* ordered InP<sub>0.5</sub>As<sub>0.5</sub>(11-20) surface (space group No. 166), 7.8 Å thick film: PBEsol (remark: doubtful: the k-mesh, or the interpolation on it, may be too coarse) density of electronic states g(E) within roughly 0.2 eV on either side of the Fermi level 0.452 states/eV per atom
* As1 Cs3 I9 Sb1 (space group No. 156), neutral Vac<sub>Cs</sub> (site 1 of 3), periodic cell with 28 atoms: r2SCAN (remark: doubtful: the moment doesn't fit the electron count, so bands are partly filled on this k-mesh) total magnetization of the cell 0.887 μB, highest spin magnetic moment among all atomic sites 0.090 μB
* Cd1 Mg1 O4 Zn2 (space group No. 6), Cu<sub>Cd</sub>, 1/4 substitution: PBE total magnetization of the cell 0.999 μB, highest spin magnetic moment among all atomic sites 0.575 μB
* In2CO (space group P3m1), (11-20) surface, 5.6 Å film: SevenNet-l3i5 (machine-learned potential) surface energy γ 0.99 J m⁻²
* TiAl3-type Pd3In (space group I4/mmm): PBEsol mean carrier speed at the Fermi energy 6.181 10⁵ m/s
* Mo(111) surface, 6.3 Å thick film: r2SCAN electron work function 3.91 eV; vs experiment: work function = 4.55 eV (bcc, single crystal, (111) face)
* In1 O3 Sc1(0001) surface (space group No. 148), 14.5 Å thick film: SevenNet-l3i5+D3(BJ) (machine-learned potential) surface energy γ 1.35 J m⁻²
* monoclinic InSe, atomically thin sheet, 3-layer-thick film: LDA E<sub>vac</sub> − E<sub>CBM</sub> 4.36 eV; vs experiment: InSe (layered, R3m): electron affinity = 4.45 eV (few layers)
* As3 Ca2 Cs5 (space group No. 139): PBE polycrystalline shear modulus in the Voigt-Reuss-Hill approximation 10.19 GPa, polycrystalline Young's modulus (Hill) 25.57 GPa, elastic stiffness coefficient c<sub>11</sub> 31.58 GPa, elastic stiffness coefficient c<sub>12</sub> 15.20 GPa, elastic stiffness coefficient c<sub>13</sub> 8.14 GPa, elastic stiffness coefficient c<sub>33</sub> 30.95 GPa
* Ca1 O7 Sn1 Ta2 (space group No. 74): PBEsol conduction-band effective mass 0.79 mₑ
* Co1 Rh1 Sc1 (space group No. 74): LDA magnetization M 0.07 μB/atom
* rock-salt YSe(001) surface, 11.4 Å thick film: PBE (remark: doubtful: it includes the strain energy of another functional's geometry) surface energy γ 0.33 J m⁻²
* Al1 Ga1 Mg1 O4(11-20) surface (space group No. 160), 6.3 Å thick film: SCAN (remark: doubtful: it includes the strain energy of another functional's geometry) surface energy γ 1.03 J m⁻²
* Al1 As3 B1 Ga1(11-20) surface (space group No. 156), 9.6 Å thick film: revPBE calculated band gap 0.65 eV
* ordered PtGe<sub>0.5</sub>Si<sub>0.5</sub>(010) surface (space group No. 11), 5.5 Å thick film: LDA electron work function 5.03 eV
* Nb1 Pd1 S6 Ta1 (space group No. 8): PBE+D3(BJ) a 11.57 Å, lattice parameter b 3.240 Å, lattice parameter c 9.823 Å
* calcite (CaCO<sub>3</sub>), N<sub>O</sub>, 1/24 substitution: r²SCAN+rVV10 total magnetization of the cell 1 μB, highest spin magnetic moment among all atomic sites 0.371 μB
* wurtzite ZnS (space group P63mc), P substituting for S, 1 in 18: PBE (remark: doubtful: the moment doesn't fit the electron count, so bands are partly filled on this k-mesh) total magnetization of the cell 0.794 μB, highest spin magnetic moment among all atomic sites 0.142 μB
* cuprite (Cu<sub>2</sub>O), (111) face, 7.3 Å thick film: PBE+U+D3(BJ) E<sub>vac</sub> − E<sub>CBM</sub> 3.80 eV; vs experiment: Cu2O (cuprite, Pn-3m): electron affinity = 3.2 eV
* Ge1 Ni3 Pt1 Si3 (space group No. 6): PBEsol heat of formation -0.56 eV/atom
* ordered CdS<sub>0.5</sub>Te<sub>0.5</sub>(11-20) surface (space group No. 160), 4.4 Å thick film: PBE E<sub>vac</sub> − E<sub>CBM</sub> 3.66 eV
* wurtzite SiC, As<sub>C</sub>, 1/24 substitution: r2SCAN a 3.101 Å, lattice parameter c 5.110 Å, average bond length at the dopant site (4 nearest neighbors) 2.217 Å, relative change in volume per atom 2.989 %
* R8 Si, (0001) biaxial strain, ε<sub>∥</sub> = -1%: TPSS calculated HOMO-LUMO gap 0.000 eV
* vacancy-ordered double perovskite Rb<sub>2</sub>SnCl<sub>6</sub>(111) surface, 5.8 Å thick film: PBE0@PBE calculated band gap 5.06 eV; vs experiment: bulk Rb2SnCl6 (Fm-3m): optical gap = 4.42 eV (powder, diffuse reflectance)
* Al6 Cu1 Pt1 (space group No. 123): LDA density of electronic states g(E) within roughly 0.4 eV on either side of the Fermi level 0.368 states/eV per atom
* rutile CrO<sub>2</sub>: PBE volume 9.6 Å3/atom; vs experiment: volume = 9.50 Å³/atom (diffraction)
* Li2TaNbO6 (space group R-3): SevenNet-0 (machine-learned potential) (remark: doubtful: the cell and its end members may not have kept one structure) ΔH<sub>mix</sub> relative to LiNbO<sub>3</sub> (R-3c) and LiTaO<sub>3</sub> (R-3c) -3.547 meV per atom
* Ag1 Br1 Cl1 Cu1(11-20) surface (space group No. 156), 7.9 Å thick film: PBEsol E<sub>vac</sub> − E<sub>CBM</sub> 4.45 eV
* rock-salt TiN (space group Fm-3m), (001) surface, 6.4 Å film: PBE average nearest-neighbor distance 2.064 Å, separation of the film's two opposite outermost atomic planes 4.395 Å, minimum interatomic distance 1.996 Å
* Al1 Cu2 In1 O4(11-20) surface (space group No. 166), 4.6 Å thick film: r2SCAN E<sub>vac</sub> − E<sub>VBM</sub> 4.53 eV
* GaAl4P3As2 (space group Imm2), (100) surface, 4.0 Å film: HSE06@PBE E<sub>vac</sub> − E<sub>VBM</sub> 6.25 eV
* CdHg3Te4 (space group P-43m): PBEsol ω<sub>max</sub>(Γ) of the simulation cell 144.9 1/cm, ΔH<sub>mix</sub> relative to CdTe (F-43m) and HgTe (F-43m) 2.813 meV per atom